Calculated properties

| Formula | Space group | Case | Theory | Remark | Result | observed |
|---|---|---|---|---|---|---|
| MnP-type FeP | - | neutral nitrogen interstitial defect (N_i), calculated in a cell of 32 atoms | DFT-r2SCAN | - | average DOS within approximately ±0.4 eV of the Fermi level 0.236 states/eV per atom; near-EF spin polarization -1.53 %; net μ_spin per cell 0.461 μ_B; maximum spin magnetic moment on a single atom 1.035 μ_B | - |
| In3Al2P2As3 | #8 | neutral aluminum-on-indium antisite (Al_In) (next to 4 As), relative to the pure elements, supercell of 30 atoms | DFT-PBE | - | ΔEf -0.67 eV | - |
| MoCo2B4 | #71 | (001) slab, 18.6 Å thick | DFT-r2SCAN | - | E_vac − EF 5.04 eV | - |
| HfTa2Ge4Si2 | P2 | - | DFT-PBEsol | - | average DOS within approximately ±0.4 eV of the Fermi level 0.256 states/eV per atom; enthalpy of mixing ΔH_mix from the C222 end members Ta3Ge4Si2 and Hf3Ge4Si2 -12.46 meV/atom | - |
| WSeTe | #186 | two-dimensional crystal, 1 monolayer | PET-OMAD-S+D3(BJ) (machine-learned potential) | - | cleavage energy Ecl 1.02 J/m² | - |
| CdZn3S2Se2 | #156 | (11-20) slab, 10.0 Å thick | revPBE | - | ionization energy 5.67 eV | - |
| LiOH | #129 | two-dimensional crystal, 4-layer-thick film | PBEsol+D3(BJ) | - | cleavage energy Ecl 0.58 J/m² | - |
| rhombohedral graphite (C) | - | two-dimensional crystal, 3-layer-thick film | DFT-r2SCAN | doubtful | E_vac − EF 4.35 eV | C (graphene, P63/mmc): work function = 4.34 eV (monolayer, film) |
| Fe2P-type BaCl2 | - | (10-10) slab, 13.8 Å thick | DFT-r2SCAN | - | surface formation energy 0.31 J/m² | - |
| Al | Fm-3m | (001) surface, 8.1 Å film | DFT-r2SCAN | - | average DOS within approximately ±0.2 eV of the Fermi level 0.429 states/eV per atom | - |
| Al2PAs | #115 | aluminum-site titanium (Ti_Al) (next to 4 P), 1/16 substitution | DFT (LDA) | doubtful: it includes the strain energy of another functional's geometry | energy of substitution 1.12 eV | - |
| TaNbO5 | #6 | oxygen-site nitrogen (N_O) (next to 2 Ta), 1/20 substitution | vdW-DF2 | - | net μ_spin per cell 1 μ_B; maximum spin magnetic moment on a single atom 0.775 μ_B | - |